Simulation summary

When MoAlB MAB phase is calculated with PBEsol, the average volume per atom is 11 Å3/atom. When MoAlB (Cmcm) is measured, the volume is 11.61 Å³/atom (diffraction).
When B2 RuSi is calculated with r²SCAN, the average volume per atom is 12 Å3/atom.
We ran PET-OMAD-S (machine-learned potential) on C1 Hf1 N1 Ti1 in #123 and found that its average volume per atom is 11 Å3/atom.
We ran PBE on MgZnSe2 in P63mc and found that its average volume per atom is 26 Å3/atom.
When Sc1 Se2 Tl1 in #166 is calculated with SevenNet-0 (machine-learned potential), the average volume per atom is 26 Å3/atom.
We ran PET-OMAD-S (machine-learned potential) on KNa3F4 in Pm-3m and found that its average volume per atom is 15 Å3/atom.
We ran PET-MAD-S 1.6+D3(BJ) (machine-learned potential) on Mg2Si in Fm-3m (-2.4% biaxial strain in the (001) plane) and found that its average volume per atom is 20 Å3/atom. As measured, unstrained Mg2Si (Fm-3m) has a volume of 21.22 Å³/atom (diffraction).
We ran non-SCC DFTB (tight binding) on α-quartz SiO2 in P3121 and found that its average volume per atom is 12 Å3/atom. In the lab, it shows a volume of 12.55 Å³/atom (diffraction).
When CsCl-type YZn (-1% (001) biaxial strain) is calculated with SevenNet-0 (machine-learned potential), the average volume per atom is 23 Å3/atom. In the lab, unstrained YZn (Pm-3m) shows a volume of 22.90 Å³/atom (diffraction).
We ran PET-OMAD-S (machine-learned potential) on Cu1 Li2 Sb1 in #194 and found that its average volume per atom is 18 Å3/atom.
When antifluorite Rb₂Se is calculated with r²SCAN, the average volume per atom is 43 Å3/atom. In experiments on it, the volume is 42.97 Å³/atom (diffraction).
We ran LDA on calcite CaCO3 in R-3c and found that its average volume per atom is 12 Å3/atom. In the lab, it shows a volume of 12.26 Å³/atom (diffraction).
When cristobalite-like GeSe2 in I-42d is calculated with r²SCAN, the average volume per atom is 28 Å3/atom.
When N4 Ti3 Zr1 in #123 is calculated with PET-MAD-S 1.6 (machine-learned potential), the average volume per atom is 10 Å3/atom.
When 211 MAX phase Ti₂AlC is calculated with LDA, the average volume per atom is 13 Å3/atom.
When C2 Ta1 Zr1 in #166 is calculated with LDA, the average volume per atom is 12 Å3/atom.
When B2 RuAl in Pm-3m is calculated with PBEsol, the average volume per atom is 13 Å3/atom. Measurements on it find a volume of 13.39 Å³/atom (diffraction).
We ran PBE+D4 on anti-La2O3-type Mg₃Sb₂ and found that its average volume per atom is 26 Å3/atom. When it is measured, the volume is 26.18 Å³/atom (diffraction).
We ran PBE on α-AlH₃ and found that its average volume per atom is 9 Å3/atom. Measurements on AlH3 (Pnnm) find a volume of 9.52 Å³/atom (293 K, diffraction).
When φ-AgIn₂ (+1% (001) biaxial strain) is calculated with PET-MAD-S 1.6 (machine-learned potential), the average volume per atom is 23 Å3/atom. When unstrained AgIn2 (I4/mcm) is measured, the volume is 22.17 Å³/atom (diffraction).
We ran r²SCAN on β-CoAl and found that its average volume per atom is 11 Å3/atom.
We ran PBEsol on TiSiC2 in P-4m2 (-1% biaxial strain in the (110) plane) and found that its average volume per atom is 11 Å3/atom.
We ran PET-OMAD-S (machine-learned potential) on zinc blende AlP in #216 and found that its average volume per atom is 20 Å3/atom.
We ran PBE+D3 on Au2 Ba1 in #191 and found that its average volume per atom is 28 Å3/atom. As measured, it has a volume of 27.44 Å³/atom (diffraction).
We ran PBEsol on NiAs-type ScTe (-2.4% [0001] uniaxial strain) and found that its average volume per atom is 25 Å3/atom.
We ran r²SCAN on C1 Mo2 N2 Nb1 in #107 and found that its average volume per atom is 11 Å3/atom.
When Ag1 Cu1 Ir1 Ru1 in #156 is calculated with r²SCAN, the average volume per atom is 14 Å3/atom.
When Al1 N1 (+2% (0001) biaxial strain) is calculated with PET-OMAD-S (machine-learned potential), the average volume per atom is 11 Å3/atom. Measurements on unstrained Al1 N1 (P63mc) find a volume of 10.43 Å³/atom (diffraction).
When SrAlSi in P-6m2 is calculated with PBE, the average volume per atom is 25 Å3/atom.
When C1 Ge2 Si1 in #115 (+1.5% (001) biaxial strain) is calculated with PET-OMat-S (machine-learned potential), the average volume per atom is 17 Å3/atom.
We ran LDA on half-Heusler LiZnN and found that its average volume per atom is 9 Å3/atom. In the lab, it shows a volume of 9.67 Å³/atom (diffraction).
When TaMo in Pm-3m is calculated with r²SCAN, the average volume per atom is 17 Å3/atom.